Calculated properties

Crystal; Symmetry; System; Functional; Remark; Result; measured
K2Zn3SnP4; C222; -; r2SCAN+rVV10; -; atomic volume 22.7 A^3/atom; -
Rb2PaF7; C2/c; -; r2SCAN+rVV10; -; magnetization M 0.00 μB/atom; -
Lu2CuO4; I4/mmm; -; r2SCAN+U; -; formation energy from the elements -2.97 eV atom⁻¹; -
SrIr6B4; P6/mmm; -; DFT-r2SCAN; -; magnetization M 0.00 μB/atom; -
InAlO3; R-3; -; DFT-r2SCAN; -; "shear modulus 98 GPa; elastic modulus 254 GPa"; -
CsSbTeO6; Imma; -; r2SCANh; -; theoretical energy gap 2.61 eV; -
NiGeO3; R-3; -; r2SCAN+U; -; "D_calc 6.18 g/cm³; decomposition energy (negative if stable) 25 meV atom⁻¹"; -
Tb5Ni2Sb; I4/mcm; -; Meep, on r2SCAN+rVV10; -; "wire grid polarizer contrast ratio at 248 nm 25.1 dB; TM transmittance of the wire-grid polarizer at 248 nm 45 %"; -
K2CuCl5(1 0 1) surface; I4mm; -; r2SCAN+rVV10; may be polar; surface energy 0.20 J/m^2; -
strontium hexafluorogermanate; R-3; -; DFT-HSE06; -; theoretical energy gap 8.87 eV; -
RuRhGa2; Fm-3m; -; DFT-r2SCAN; -; "D_calc 10.61 g/cm³; decomposition energy (negative if stable) -10 meV atom⁻¹; E_coh 4.93 eV atom⁻¹; DOS at the Fermi level 0.25 per eV per atom"; -
iron phosphate(1 1 0) surface; Imma; -; r2SCAN+U; -; surface energy 0.89 J/m^2; -
SrY2O4; Pnma; -; DFT-r2SCAN; -; phonon thermal conductivity κ_ph in the direction where it is highest, from the Boltzmann equation with r2SCAN at room temperature 7.19 W/m-K; -
Pt2Ge(1 1 4) surface; I4/mmm; -; DFT-r2SCAN; -; electron work function 5.06 eV; -
half-Heusler lithium zinc arsenide; -; -; DFT-r2SCAN; -; formation energy from the elements -0.63 eV atom⁻¹; -
ScMn6Ge6; P6/mmm; -; DFT-r2SCAN; -; "shear modulus 101 GPa; elastic modulus 243 GPa"; -
Sc8C3OS4; R-3m; -; DFT-PBEsol; -; atomic volume 14.5 A^3/atom; -
Ni2ZrGe; Pnma; spin-orbit: if heavy; phonons alone in r2SCAN, at 300 K; -; "phonon contribution to the electrical resistivity at room temperature 58.49 uOhm cm; electron MFP at room temperature (r²SCAN, incl. SOC correction if any) 3.8 nm"; -
BaYCuTe3; Cmcm; -; DFT-HSE06; -; atomic volume 31.5 A^3/atom; volume 30.44 Å³/atom (diffraction)
Sr2VBr6; C2/m; -; r2SCAN+U+rVV10; -; formation energy from the elements -1.95 eV atom⁻¹; -
TlY5Te5; Cm; -; DFT-r2SCAN; -; formation energy from the elements -1.44 eV atom⁻¹; -
Zn3Sb2; P-4m2; -; DFT-r2SCAN; -; magnetization M 0.00 μB/atom; -
CaB2C2; I4/mcm; -; r2SCAN+rVV10; -; atomic volume 10.5 A^3/atom; -
TiV6Mo5; Cmmm; -; r2SCAN+rVV10; -; "spectral width of the hyperbolic region 0.00 eV; C* 4; CIELAB lightness 82; red–green coordinate a* -2; b* component in CIE L*a*b* color space 3; lowest plasma energy E_p over electric-field directions 4.92 eV"; -